Simulation summary

Task: estimate the r2SCAN meta-GGA result for MnSb3 (Im-3).
Answer: largest atom-resolved magnetic moment 2.63 μ_B and Js 0.23 T

Q: What does DD-r2SCANH with spin-orbit coupling give for Cu2CdSiSe3S (Cm)?
A: The DD-r²SCANH direct–fundamental gap difference Eg,dir − Eg is 0.00 eV.

Q: What does HSE06+D3 give for the lead bismuth selenide Pb2Bi2Se5 (P-3m1)?
A: The V/N is 27.5 Å^3/atom.

Task: estimate the r2SCANh result for Zr4Mo7O28(SO4) (P1).
Answer: V/N 13.0 Å^3/atom

Q: What does r2SCAN+rVV10 give for BaPbOTe (C2/m)?
A: The G is 8 GPa and the elastic modulus is 21 GPa.

Q: What does HSE06 hybrid DFT give for hexagonal gadolinium(III) oxide (P-3m1)?
A: The computed bandgap energy is 5.58 eV.
Experiment gives Gd2O3 (Ia-3) a band gap of 5.4 eV (at an unstated temperature).

Task: estimate the r2SCAN+rVV10 result for the calcium gallium germanide CaGaGe (P63/mmc).
Answer: G 39 GPa and elastic modulus 95 GPa

Task: estimate the r2SCAN meta-GGA result for AgZnGaSe3 (I-42d).
Answer: mass density 5.51 g/cm^3, decomposition energy (negative if stable) 16 meV/atom and cohesive energy 3.09 eV atom⁻¹

Q: What does r2SCAN+rVV10 give for the rubidium zirconium selenide Rb4ZrSe4 (P42/nmc) (face: (1 0 1))?
A: The (101) surface energy (lowest-energy termination) is 0.33 J/m2.

Q: What does r2SCAN+rVV10 give for InTeSe (C2/m)?
A: The energy barrier for interlayer sliding is 10.08 meV Å⁻².

Task: estimate the r2SCAN meta-GGA result for a neutral S vacancy in Ta6Nb3Te2S3 (P21/m).
Answer: M_tot(with vacancy) − M_tot(pristine) 0.00 μ_B

Task: estimate the DFT (PBEsol) result for α-tungsten monoboride (I41/amd).
Answer: mass density 15.76 g/cm^3, decomposition energy (negative if stable) -81 meV/atom and density of states at the Fermi level 0.30 per eV per atom
Experimentally, WB (I41/amd) has a density of 16 g/cm³ (δ, tetragonal).

Task: estimate the PET-MAD, on structures that it relaxed and DFT didn't result for the (001) surface of TiTa3B4 (Pmm2) (remark: on the Ti side of (001), O next to Ti, H to B and Ti).
Answer: MLIP energy of adjacent coadsorbed H2O fragments (MLIP-relaxed structures) -2.24 eV

Q: What does r2SCAN meta-GGA give for a neutral vacant oxygen site (VO) in titanium niobium oxide TiNb3O6 (R-3) (O-rich limit)?
A: The energy of formation is 5.87 eV.

Task: estimate the r2SCAN meta-GGA result for a (001)-oriented surface of copper aluminum selenide Cu2AlSe3 (Cc).
Answer: surface energy per unit area 0.52 J/m2

Task: estimate the r2SCAN meta-GGA result for the (112) surface of CaCu6In6 (Immm).
Answer: surface energy per unit area 0.96 J/m2